DFT results

Task: estimate the r2SCAN+D3(BJ) result for HfVS4 in P-3m1.
Answer: lattice constant a 3.474 Å and lattice constant c 22.77 Å

Task: estimate the r2SCAN result for a substitutional Ru impurity at the Ir site (4-fold site) in Mg2MnIr5B2 in No. 127 (1 in 20) (remark: not the ground state).
Answer: lattice constant a 9.403 Å, lattice constant c 2.922 Å, mean distance from the doped site to its 4 nearest neighbours 2.192 Å and change in volume per atom -0.196 %

In the lab, Pd3Sn (Pm-3m) shows a = 3.974 Å (polycrystal, powder XRD).
Q: What does r2SCAN give for Cu3Au-type Pd3Sn?
A: The lattice constant a is 4.008 Å.

Task: estimate the HSE06 result for a substitutional Se impurity at the S site in ordered Cs0.5Rb0.5S in No. 44 (6.25% Se).
Answer: lattice constant a 5.139 Å, lattice constant b 7.217 Å, lattice constant c 8.893 Å, mean distance from the doped site to its nearest neighbour 2.251 Å and change in volume per atom 0.876 %

Q: What does r2SCAN+rVV10 give for a substitutional Ta impurity at the Mo site (site 2 of 3) in MoTe2 in No. 187 (1 in 12)?
A: The lattice constant a is 3.561 Å, the lattice constant c is 28.56 Å, the mean distance from the doped site to its 6 nearest neighbours is 2.765 Å and the change in volume per atom is 0.237 %.

Task: estimate the PBEsol result for CoAgCu3 in No. 107.
Answer: lattice constant a 2.610 Å and lattice constant c 18.02 Å

Task: estimate the r2SCAN result for Mg5Zn4Al4 in No. 2.
Answer: lattice constant a 4.034 Å, lattice constant b 7.893 Å and lattice constant c 7.893 Å

Task: estimate the r2SCAN result for Cl substituting for As (site 3 of 4) in ZnAs2 in P21/c (1 in 16).
Answer: lattice constant a 9.014 Å, lattice constant b 7.761 Å, lattice constant c 8.102 Å, mean distance from the doped site to its 4 nearest neighbours 2.815 Å and change in volume per atom -0.739 %

Task: estimate the r2SCAN result for WPt3Ni in C2/c.
Answer: lattice constant a 4.703 Å, lattice constant b 13.81 Å, lattice constant c 4.688 Å, density 19.13 g/cm³, mean distance to the nearest neighbour 2.686 Å and β of the conventional cell 109.2 °

Task: estimate the PBEsol result for a substitutional Zr impurity at the Y site in Y2Fe3Al in No. 166 (1 in 8).
Answer: lattice constant a 5.104 Å, lattice constant c 12.56 Å, mean distance from the doped site to its 16 nearest neighbours 2.995 Å and change in volume per atom -1.413 %

Q: What does PBEsol give for RbCo2Se2 in No. 139?
A: The lattice constant a is 3.814 Å, the lattice constant c is 13.60 Å, the density is 6.065 g/cm³, the mean distance to the nearest neighbour is 2.531 Å and the mean distance from Rb to its 20 nearest neighbours is 3.688 Å.

Q: What does PBEsol give for Er substituting for V in scheelite-type LuVO4 in I41/a (1 in 8)?
A: The lattice constant a is 5.012 Å, the lattice constant c is 10.90 Å, the mean distance from the doped site to its 4 nearest neighbours is 2.034 Å and the change in volume per atom is 1.966 %.

Q: What does PBEsol give for a substitutional Sr impurity at the La site in NaLaS2O8 in No. 2 (1 in 4)?
A: The lattice constant a is 6.440 Å, the lattice constant b is 6.777 Å, the lattice constant c is 7.121 Å, the mean distance from the doped site to its 10 nearest neighbours is 2.656 Å and the change in volume per atom is 1.277 %.

Q: What does r2SCAN+rVV10 give for a substitutional Ta impurity at the W site (next to 6 Te) in ordered WS0.5Te1.5 in No. 164 (1 in 12)?
A: The lattice constant a is 3.449 Å, the lattice constant c is 27.62 Å, the mean distance from the doped site to its 6 nearest neighbours is 2.746 Å and the change in volume per atom is 0.474 %.

Task: estimate the r2SCAN result for a substitutional Au impurity at the Al site in alpha-Ti3AlC2 (1 in 8).
Answer: lattice constant a 3.067 Å, lattice constant c 18.68 Å, mean distance from the doped site to its 12 nearest neighbours 2.988 Å and change in volume per atom 0.098 %

Task: estimate the r2SCAN result for a substitutional S impurity at the P site in CaRhP in No. 198 (1 in 8).
Answer: lattice constant a 6.162 Å, mean distance from the doped site to its 3 nearest neighbours 2.275 Å and change in volume per atom -0.276 %

Q: What does r2SCAN give for a substitutional Sn impurity at the As site in LaAuAs in No. 194 (1 in 8)?
A: The lattice constant a is 4.444 Å, the lattice constant c is 8.542 Å, the mean distance from the doped site to its 3 nearest neighbours is 2.621 Å and the change in volume per atom is 1.769 %.

Task: estimate the r2SCAN result for a substitutional Hf impurity at the Nb site (site 2 of 2) in Ta2Nb2TiC5 in No. 160 (1 in 8).
Answer: lattice constant a 3.151 Å, lattice constant c 38.51 Å, mean distance from the doped site to its 6 nearest neighbours 2.258 Å and change in volume per atom 0.496 %

Q: What does r2SCAN give for La3Ag3In in No. 2?
A: The lattice constant a is 4.613 Å, the lattice constant b is 6.105 Å and the lattice constant c is 15.30 Å.

Task: estimate the r2SCAN result for Ge substituting for B in SrInB2O6 in R-3 (1 in 8).
Answer: lattice constant a 5.000 Å, lattice constant c 17.29 Å, mean distance from the doped site to its 3 nearest neighbours 1.781 Å and change in volume per atom -0.185 %

Task: estimate the r2SCAN result for MgYAl in No. 157.
Answer: lattice constant a 7.369 Å and lattice constant c 4.541 Å

Q: What does r2SCAN give for In4Bi3 in R-3?
A: The lattice constant a is 13.03 Å and the lattice constant c is 8.673 Å.

Task: estimate the r2SCAN result for BaRh2SnAs in I4mm.
Answer: lattice constant a 4.165 Å and lattice constant c 13.50 Å

Q: What does r2SCAN give for a substitutional Si impurity at the B site (next to 3 As and 1 P) in B4NP2As in No. 8 (1 in 16)?
A: The lattice constant a is 5.840 Å, the lattice constant b is 3.042 Å, the lattice constant c is 10.73 Å, the mean distance from the doped site to its 4 nearest neighbours is 2.176 Å and the change in volume per atom is 3.708 %.

Task: estimate the r2SCAN+D3(BJ) result for a substitutional P impurity at the Se site (site 5 of 7) in TaPt4Se7Te3 in No. 156 (1 in 21).
Answer: lattice constant a 3.768 Å, lattice constant c 27.62 Å, mean distance from the doped site to its 3 nearest neighbours 2.385 Å and change in volume per atom -0.961 %

Q: What does r2SCAN give for Ca substituting for Pt in PtS in P42/mmc (1 in 16)?
A: The lattice constant a is 3.525 Å, the lattice constant c is 6.150 Å, the mean distance from the doped site to its 4 nearest neighbours is 2.650 Å and the change in volume per atom is 2.321 %.

Experimentally, AgInSe2 (R-3m) has a = 3.947, c = 19.884 Å (α-NaFeO2 type, 300 K, high-pressure phase, metastable at 1 bar). Experimentally, AgInSe2 (chalcopyrite, I-42d) has a density of 5.8 g/cm³.
Q: What does r2SCAN give for AgInSe2 in No. 166?
A: The lattice constant a is 3.965 Å, the lattice constant c is 19.89 Å, the density is 7.003 g/cm³, the mean distance to the nearest neighbour is 2.806 Å and the shortest distance between two atoms is 2.786 Å.

Task: estimate the r2SCAN result for a substitutional Hg impurity at the Cd site in ordered Cd0.25Zn0.75Te in No. 1 (1 in 4).
Answer: lattice constant a 4.390 Å, lattice constant b 7.623 Å, lattice constant c 7.636 Å, mean distance from the doped site to its 4 nearest neighbours 2.813 Å and change in volume per atom 0.015 %

Task: estimate the r2SCAN+D3(BJ) result for a substitutional Cl impurity at the S site (site 3 of 7) in Hf2Zr2S7Te in No. 6 (1 in 14).
Answer: lattice constant a 6.361 Å, lattice constant b 3.675 Å, lattice constant c 12.16 Å, mean distance from the doped site to its 3 nearest neighbours 2.674 Å and change in volume per atom -0.470 %

Task: estimate the r2SCAN result for a substitutional S impurity at the Br site (site 2 of 3) in a sheet of AuAlClBr3 (1 in 18).
Answer: lattice constant a 6.407 Å, lattice constant b 6.884 Å, height between the outermost atoms 3.912 Å, mean distance from the doped site to its 2 nearest neighbours 2.243 Å and change in area per atom -1.044 %

Experimentally, ZnS (P63mc) has a = 3.822, c = 6.26 Å (wurtzite, 300 K).
Q: What does r2SCAN give for wurtzite ZnS in P63mc?
A: The lattice constant a is 3.805 Å and the lattice constant c is 6.244 Å.

Task: estimate the r2SCAN result for VWRh6 in No. 187.
Answer: lattice constant a 5.426 Å and lattice constant c 4.313 Å